Calculations on Pt₄WNb₃Si₄ [No. 6] with MACE-MPA-0 (machine-learned potential) (remark: without LO-TO splitting) yield a highest-frequency Γ mode without LO–TO splitting of 380 cm⁻¹.

Experiment gives unstrained AlPO4 (P3121) a volume of 12.86 Å³/atom (diffraction). With PET-OMat-S (machine-learned potential), we obtain for alpha-AlPO₄ (-1.5% strain applied along the [112̄0] axis) a V/N of 13.6 Å^3/atom.

Calculations on Zn₄Se₂STe [No. 6] ((010) biaxial strain, ε = +0.75%) with PET-MAD-S 1.6 (machine-learned potential) yield a V/N of 23.6 Å^3/atom.

Calculations on Al₄Co₁₅ [No. 123] ((001) biaxial strain, ε = -3%) with MEAM (force field) yield an elastic strain energy of 20.66 meV atom⁻¹ and a mean in-plane stress σ_∥ (positive = tensile) of -9.425 GPa.

Calculations on ordered Sn₀.₂Si₀.₃Ge₀.₅ [No. 8] ((100) biaxial strain, ε = -1.2%) with PBEsol yield a V/N of 23.6 Å^3/atom.

Calculations on BiLi₂SbO₄ [No. 51] with SevenNet-l3i5 (machine-learned potential) yield a formation enthalpy of -1.44 eV/atom.

Experimentally, TaTe4 (P4cc) has a volume of 28.89 Å³/atom (diffraction). With PBE, we obtain for TaTe₄ [No. 124] a V/N of 30.5 Å^3/atom.

Calculations on Au₅Pt₃ [No. 99] with PET-OMat-S (machine-learned potential) yield a Voigt–Reuss–Hill shear modulus of 24.94 GPa, a VRH Young's modulus of 71.33 GPa, a single-crystal elastic constant C11 of 220.6 GPa, a single-crystal elastic constant C12 of 133.2 GPa, a single-crystal elastic constant C13 of 159.2 GPa and a single-crystal elastic constant C33 of 189.5 GPa.

With PBE+D3(BJ), we obtain for ordered Ge₀.₅Sn₀.₅O [No. 11] (at 9 gigapascals) a density of states within about 0.2 eV of the Fermi energy of 0.065 states/eV per atom.

With rVV10, we obtain for VS₂ [No. 164] ((0001) biaxial strain, ε = +3.6%) a V/N of 18.3 Å^3/atom.

In the lab, AlYO3 (perovskite, Pnma) shows a formation enthalpy of -1813.4 kJ/mol (298 K). With PBE, we obtain for AlYO₃ [No. 167] (remark: doubtful: it includes the strain energy of another functional's geometry) a formation enthalpy of -3.32 eV/atom.

Calculations on ordered Hf₀.₅Ti₀.₅N [No. 187] (under +1.5% shear between [112̄0] and [11̄00]) with r2SCAN yield a density of states within about 0.2 eV of the Fermi energy of 0.277 states/eV per atom, an elastic strain energy of 1.408 meV atom⁻¹ and a shearing stress of 2.884 GPa.